Computed values

Compound, Space group, System, Method, Remark, Ionization energy [eV], experiment
WSeTe, -, "neutral V(Se) center in a sheet, 36 atoms per supercell", DFT-r2SCAN, doubtful, 5.48, -
SiGe5C6 (10-10) surface, No. 157, 14.3 Å thick, DFT-PBEsol, -, 4.52, -
SiO2, -, "(0001) film, about 7 Å thick", DFT-PBEsol, -, 8.42, -
wurtzite cadmium sulphide (11-20) surface, -, 10.3 Å thick, r²SCAN+rVV10, -, 6.34, CdS (P63mc): ionisation energy = 7.21 eV
BiSb3Se2Te4, No. 8, "free-standing 2D crystal, 2 ML", DFT-HSE06, doubtful, 5.08, -
wurtzite zinc oxide (10-10) surface, -, 5.7 Å thick, HSE06@PBE, -, 7.39, ionisation energy = 7.82 eV ((10-10) face)
hafnia, -, "slab cut parallel to the (101) plane, thickness ~9 Å, Se replacing the outermost O atoms", DFT-PBE, -, 5.92, -
WSSe, -, "neutral Se(S) center in a sheet, -1% in-plane biaxial strain, 36-atom supercell", DFT (LDA), doubtful, 5.29, -
ordered GaTe0.5Se0.5, No. 156, "free-standing 2D crystal, 3 ML", DFT (LDA), doubtful, 4.70, -
MgHg2Te3, I-4m2, "(100) surface, 9.2 Å film", WC, -, 5.19, -
h-magnesium oxide (10-10) surface, -, 9.1 Å thick, DFT (LDA), -, 5.59, MgO (Fm-3m): ionisation energy = 6.7 eV (MIES)
ordered ZnS0.8Se0.2 (010) surface, No. 8, 7.7 Å thick, DFT-PBE, -, 6.00, -
bismuth oxytelluride (101) surface, No. 139, 3.8 Å thick, PBE+D4, -, 4.54, -
disilicon dinitride oxide, -, "slab cut parallel to the (110) plane, thickness ~9 Å, P replacing the outermost N atoms", HSE06@PBE, -, 6.41, -
CrSr3N3 (0001) surface, No. 176, 5.2 Å thick, DFT-PBE, doubtful, 2.34, -
In2TeSe, R3m, "sheet, 2 layers", DFT (LDA), doubtful, 5.20, -